α-FeP4 (P21/c, no. 14)
functional: PBE0
calculated minimum direct band gap: 2.76 eV
experiment: band gap 0.32 eV (monoclinic, 300 K, thermal gap, twice the resistivity activation energy, resistivity vs temperature)

DyVO4 (I41/amd), on the r2SCAN structure
functional: RPA
K_0: 144 GPa
experiment: bulk modulus 118 GPa (powder, high-pressure X-ray diffraction in boron nitride)